BeCdGeO4 [I-4] | DFT-HSE06 | mean electron mass 0.35 m_e
Ba10CaLa [I4/mmm], biaxially strained by -1% in the (100) plane | DFT-PBEsol (remark: without LO-TO splitting) | top optical phonon 117 cm-1
Ta2CoRu5 [I4/mmm], under 1.5 GPa | DFT-r2SCAN | volume 14.0 Å³/atom
In3Ga4P4As3 [R3m] | r2SCAN+rVV10 | volume 23.4 Å³/atom
CaMg3H4N4 [P2] | r2SCAN+rVV10 (remark: doubtful) | hole mass (harmonic mean over directions) 1.690 m_e
CaZrPbO5 [P-1], -1.2% uniaxial strain along [100] | r2SCAN+rVV10 | volume 14.0 Å³/atom
Zr3PdPt2Zn3In3 [Imm2], at 10 GPa | DFT-PBEsol (remark: without LO-TO splitting) | top optical phonon 232 cm-1
CuGeAsTe [R3m], lattice parameters set to CuSiAsTe values | DFT-r2SCAN | mean distance to the nearest neighbour 2.402 Å | mean distance from the Ge site to its 4 nearest neighbours 2.533 Å
Ti2NiAg [P4/mmm], on the lattice of Sc2NiAg | PBEsol+DMFT | largest lasting moment of a d shell in the paramagnet 0.555 μB | largest instantaneous moment of a d shell 1.745 μB | mass enhancement of the quasiparticles 1.534
TiSiC2 [R3m], under 1.5 GPa | PBEsol on HSE06 bands + spin-orbit coupling | hole mobility at 300 K (mean over directions) 52.71 cm²/(V s) | hole mobility at 300 K (in the basal plane) 36.13 cm²/(V s) | hole mobility at 300 K (along c) 85.87 cm²/(V s)
PdPtNi8 [P4/m] | PET-OMat-S (machine-learned potential) | energy of formation -0.02 eV/atom
orthorhombic perovskite LaYO3, under 6 GPa | DFT-HSE06 | calculated smallest direct gap 6.375 eV
Ti3MoRu2 [Cmmm] | revTPSS | density of states within about 0.2 eV of the Fermi level 0.771 states/eV per atom
Cd2SnS3 [Immm] | rev-vdW-DF2 | density of states within about 0.4 eV of the Fermi level 0.117 states/eV per atom
GeSc2STe3 [R3m] | rVV10 | calculated band gap 0.00 eV
Ca2AlSi [Amm2] | DFT-r2SCAN | energy of formation -0.47 eV/atom
CsTiO6I [P312], -3% biaxial strain in the (0001) plane, other dimensions held | DFT-HSE06 | calculated band gap 4.04 eV
ordered LiMgAs0.5P0.5 [P-4m2], superlattice, 1/1 stacking | PET-OMAD-S (machine-learned potential) | bulk modulus 47 GPa
Ge4MgSSe4 [R3m] | DFT-PBEsol | calculated smallest direct gap 0.516 eV
ordered ZrCuAgIn0.5Al0.5 [P-4m2] | DFT-r2SCAN | volume 17.2 Å³/atom
Ca2V2O7 [P-1], biaxially strained by -1% in the (001) plane | r2SCAN+D3(BJ)-ATM | mean electronic relative permittivity 3.802 | long-wavelength refractive index (mean over directions) 1.950
4H-ZnS, +3.6% biaxial strain in (0001), no Poisson relaxation | DFT-PBEsol | energy relative to the unstrained cell 25.84 meV/atom | mean in-plane stress, positive in tension 5.758 GPa
NiAgAl [Cmcm] | optB88-vdW (remark: doubtful: it relaxed to a cell whose proportions differ from the given one's by over 8%) | density of states within about 0.2 eV of the Fermi level 0.383 states/eV per atom
wolframite InTaO4 | MS0 | volume 12.2 Å³/atom; vs measured: volume = 11.98 Å³/atom (diffraction)
NaAgS [P4/nmm] | mBEEF (remark: doubtful: the cell isn't fully relaxed) | volume 19.7 Å³/atom
Co2CdGe2 [P-3m1] | DFT-PBEsol | energy of formation -0.03 eV/atom
Ti2VSi3 [Amm2], biaxially strained by -0.8% in the (100) plane | DFT-PBEsol | volume 13.5 Å³/atom
ordered ZrZnAl0.5In1.5 [Fmmm] | r2SCAN+SOC (remark: doubtful: it includes the strain energy of another functional's geometry) | energy of formation -0.37 eV/atom
CoNi3Mn2 [P3m1] | DFT-HSE06 | calculated band gap 0.00 eV
PtSiS [Pca2_1], under 5 GPa | DFT-r2SCAN | volume 15.9 Å³/atom
Ag3AsS4 [I-42m] | DFT-r2SCAN | lattice constant a 5.726 Å | lattice constant c 11.10 Å | density 4.808 g/cm³ | mean distance to the nearest neighbour 2.333 Å
In2GaAl3N6 [P31m] | DFT-r2SCAN | hole mass (harmonic mean over directions) 0.541 m_e